First-principles data

Compound  Symmetry  System  Theory  Result  measured
tetragonal HfPbSi₂O₈  No. 119  -  PET-OMat-S (machine-learned potential)  c44 77.30 GPa; Poisson's ratio νH in the Hill approximation 0.299; longitudinal acoustic velocity (polycrystalline average) 6.349 km/s; transverse elastic wave velocity in the polycrystal 3.396 km/s; Debye temperature from elastic constants 499.6 K  -
trigonal ZnSe  No. 156  +1% (0001) biaxial strain  r²SCAN  volume 23.1 Å³/atom  unstrained ZnSe (F-43m): volume = 22.76 Å³/atom (diffraction)